PdNb2Te6 (C2/m) / MS-B86bl / DOS within ~0.2 eV of EF 0.286 states/eV per atom
InGa5P2As4 (Pm), -1.2% biaxial strain in the (001) plane / GGA-PBEsol / mh* (harmonic average over directions) 0.113 mₑ / strain energy 3.314 meV atom⁻¹ / average in-plane stress (σxx + σyy)/2 (tensile > 0) -1.994 GPa
ordered Cd0.6Zn0.4Te (R3m, #160) / WC / V/N 32 A^3/atom
WZnSi2 (I-4m2) / GGA-PBEsol / heat of formation 0.2 eV per atom
Ti8Mn3Ag (P4/mmm, #123) / optB88-vdW (remark: doubtful: it includes the strain energy of another functional's geometry) / heat of formation -0.2 eV per atom
ZrPdAuTl (F-43m, #216) / r²SCAN / bulk modulus B 137 GPa
Ge10Sn3SiC2 (Cm), +3.6% uniaxial strain along [010] / OFR2 / calculated band-gap energy 0.0 eV
ordered SrPdSi0.5Ge2.5 (Amm2, #38) / r²SCAN / calculated band-gap energy 0.0 eV
ordered In0.5Ga0.5P0.5Sb0.5 (P2221, #17) / r²SCAN / a 6.015 Å / unit cell dimension b 6.036 Å / c lattice constant 5.983 Å / volumetric mass density 5.156 g/cc / average distance from each atom to its closest neighbor 2.529 Å / minimum first-shell distance around Sb 2.638 Å
Zn3S2Se (P63mc), at 2 GPa / GGA-PBEsol / a 3.814 Å / c lattice constant 18.82 Å / volumetric mass density 4.751 g/cc / average distance from each atom to its closest neighbor 2.320 Å / minimum first-shell distance around S 2.297 Å / longest S–X distance (X = first-shell neighbor) 2.323 Å
Mg2Pt2ZnIn (P-4m2), at 2 GPa / r²SCAN / relative volume variation -2.059 %
ordered Cd0.75Zn0.25Se0.5Te0.5 (R3m, #160) / GGA-PBEsol (remark: without LO-TO splitting) / ω_max(Γ) 193 cm-1
ordered TiRhAs0.75P0.25 (Pm, #6) / r²SCAN / calculated band-gap energy 0.0 eV
Mn2OsSi (F-43m, #216) / PBEsol+SOC / DOS within ~0.2 eV of EF 0.362 states/eV per atom / max. atomic spin moment ms 2.418 μ_B / maximum absolute local orbital moment 0.049 μ_B
B8 AlAs, -2% biaxial strain in the (0001) plane / mBEEF (remark: doubtful) / strain energy 9.188 meV atom⁻¹
Pd3Sn (Fm-3m, #225) / DFT-LDA (remark: doubtful: the cell is unstable against strain in DFT) / elastic stiffness coefficient c11 181.3 GPa / elastic stiffness coefficient c12 200.1 GPa / elastic stiffness coefficient c44 97.70 GPa
o-Ni4B3, at 6 GPa / GGA-PBEsol / calculated band-gap energy 0.0 eV
MgAl2GeO6 (P-3m1, #164), -2.4% biaxial strain in the (0001) plane / rev-vdW-DF2 / calculated Eg (direct) 0.266 eV
LiMgSc8Ag2Zn4 (P2/m, #10) / r²SCAN / DOS within ~0.4 eV of EF 0.817 states/eV per atom
ScTaRuIn (P4mm, #99), on the lattice of ScZrRuIn / r²SCAN / average distance from each atom to its closest neighbor 2.832 Å / mean bond length between the Ta site and its 13 nearest neighbours 3.010 Å
TaI3Br (C2/m, #12) / r2SCAN+D3(BJ) / calculated Eg (direct) 0.618 eV
CuZnAs (P63mc, #186) / DFT-LDA / DOS within ~0.2 eV of EF 0.067 states/eV per atom
AgZnCdTlS4 (Ama2) / PET-OMat-S+D3(BJ) (machine-learned potential) / bulk modulus B 58 GPa
FePd6Au (P4/mmm) / EAM (force field) / isotropic shear modulus μ (Hill approximation) 48.65 GPa / Hill Young's modulus EH 134.4 GPa / elastic stiffness coefficient c11 228.6 GPa / elastic stiffness coefficient c12 170.7 GPa / elastic stiffness coefficient c13 170.4 GPa / elastic stiffness coefficient c33 220.4 GPa
Ga4P3F3 (Cm, #8) / SevenNet-0 (machine-learned potential) (remark: without LO-TO splitting) / ω_max(Γ) 433 cm-1
BeCdHgS3 (P3m1, #156) / mTASK / electron effective mass m* 0.23 mₑ
ZrFePd2 (I4/mmm, #139) / HSE / DOS within ~0.2 eV of EF 0.433 states/eV per atom / spin polarization near the Fermi level -22.75 % / isotropic shear modulus μ (Hill approximation) 58.20 GPa / Hill Young's modulus EH 154.6 GPa / elastic stiffness coefficient c11 184.6 GPa / elastic stiffness coefficient c12 121.0 GPa
Ge7C (Pmm2, #25), +3% biaxial strain in the (010) plane, other dimensions held / GFN1-xTB (tight binding) / DOS within ~0.2 eV of EF 0.065 states/eV per atom / strain energy 18.45 meV atom⁻¹ / average in-plane stress (σxx + σyy)/2 (tensile > 0) 4.344 GPa
Ba3CoC4 (C2/m, #12) / GGA-PBEsol / bulk modulus B 51 GPa
MnNi5Al (P4/mmm, #123) / GGA-PBEsol (remark: not the ground state) / bulk modulus B 168 GPa
C5As4 (R3c, #161), at 4 GPa / MN12-SX / calculated band-gap energy 0.0 eV
CuFeO2 (C2/m, #12), +1.2% biaxial strain in the (001) plane / GGA-PBEsol / calculated band-gap energy 0.0 eV; vs observed: unstrained CuFeO2 (R-3m): band gap 1.15 eV (optical)